Calculated properties

Crystal, Symmetry, Case, lab value, Method, Maximum local spin moment [Bohr magnetons]
double perovskite Ba2NiMoO6, -, -, "ordered moment 2.04 μB (for Ni, neutron powder diffraction)", PBE+U, 1.738
tetragonal LiCr2InF8, I422, +1.2% (001) biaxial strain, -, LDA+U, 3.776